Computed values

At the DFT-PBEsol level, ordered W₀.₅Mo₀.₅N (space group C2/m) (uniaxially strained by +0.8% along [010]) shows a cell volume per atom of 9.9 Å³/atom.

According to SevenNet-0 (machine-learned potential), SnGe2Si3N8 (space group C2) has a cell volume per atom of 11.3 Å³/atom.

At the MACE-MPA-0 (machine-learned potential) level, zinc blende ZnTe ((001)-plane biaxial strain: +2%) shows a cell volume per atom of 30.3 Å³/atom. In the lab, unstrained ZnTe (F-43m) shows a volume of 28.22 Å³/atom (diffraction).

According to DFT-PBEsol, Ni₆SbTe₂ (space group I4mm) has a cell volume per atom of 14.8 Å³/atom.